DFT results

hybrid DFT (HSE06) run on CsOH (Cmc21) finished: energy of formation = -1.29 eV per atom [observed: CsOH (Cmcm): formation enthalpy -406.7 kJ/mol (298 K)]
PBE0 run on zinc-blende CdTe (F-43m) finished: isotropic shear modulus = 15.3 GPa, isotropic Young's modulus = 40.6 GPa, isotropic Poisson's ratio = 0.329, elastic constant C11 = 51.8 GPa, elastic constant C12 = 33.2 GPa, elastic constant C13 = 33.2 GPa [observed: shear modulus 14.2 GPa, Young's modulus 38.4 GPa, Poisson's ratio 0.4, C11 53.5 GPa (cubic), C12 37.4 GPa (single crystal, 300 K)]
DFT (PBE) run on chalcopyrite CuInTe2 finished: computed band gap = 0.00 eV [observed: band gap 0.95 eV]
DFT (r2SCAN) run on orthorhombic SiS2 finished: lattice constant a = 5.783 Å, lattice constant b = 9.926 Å, lattice constant c = 5.550 Å [observed: a = 5.564 Å (structure determination, on the paper's own axes)]
DFT (LDA) run on hexagonal VSi2 finished: volume = 12.2 Å³ per atom [observed: volume 12.82 Å³/atom (diffraction)]
rev-vdW-DF2 run on 1T-SnSe2 (P-3m1) finished: lattice constant a = 3.864 Å, lattice constant c = 6.094 Å [observed: a = 3.81, c = 6.14 Å (single crystal)]
vdW-DF-cx run on ZrCl4 (P2/c) finished: computed band gap = 3.62 eV
r2SCAN, at 300 K with vibrations run on Mg2Pb (Fm-3m) finished: volume = 27.0 Å³ per atom [observed: volume 26.62 Å³/atom (diffraction)]